γ-TaON: calculated and measured properties

Band gap. Calculations give 2.19 eV with PBEsol, 2.61 eV with rSCAN, 2.64 eV with r²SCAN+rVV10, 3.13 eV with mTASK, 3.50 eV with GW (G0W0@r²SCAN), 2.27 eV with RPBE, 2.13 eV with LDA, 3.34 eV with mBJ, 2.24 eV with HLE17, 3.34 eV with r²SCANh, 3.40 eV with HSE06, 3.57 eV with HSE06@PBE, 2.63 eV with r2SCAN and 2.26 eV with PBE. Experiment gives 2.15 eV (optical gap, roughly, at an unstated temperature) and 2.03 eV (powder, optical).

Volume. Calculations give 13.38 Å³/atom with HSE06, 13.42 Å³/atom with PET-MAD-S 1.6 (machine-learned potential), 13.39 Å³/atom with r²SCAN+D3(BJ)-ATM, 13.58 Å³/atom with r²SCAN-L, 13.47 Å³/atom with vdW-DF-cx, 13.73 Å³/atom with PBE, 13.46 Å³/atom with r2SCAN, 13.53 Å³/atom with CHGNet 0.3.0+D3(BJ) (machine-learned potential), 13.11 Å³/atom with LDA, 13.43 Å³/atom with PBEsol, 13.77 Å³/atom with SevenNet-0 (machine-learned potential), 13.68 Å³/atom with MACE-MPA-0+D3(BJ) (machine-learned potential), 13.4 Å³/atom with AM05 and 13.38 Å³/atom with r²SCAN+rVV10. Measurements give 13.51 Å³/atom (diffraction).

Direct gap. Calculations give 3.66 eV with HSE06, 3.43 eV with mBJ, 3.75 eV with GW (G0W0@r²SCAN), 2.52 eV with rev-vdW-DF2, 3.88 eV with evGW0 from r²SCAN, 2.61 eV with r²SCAN-L, 2.41 eV with PBEsol, 2.40 eV with AM05, 2.39 eV with WC, 2.62 eV with MS2, 2.48 eV with PBE, 2.34 eV with LDA, 3.87 eV with DD-r²SCANH and 4.06 eV with DD-RSH-CAM. In the lab it is 2.59 eV (smallest direct gap, powder, optical).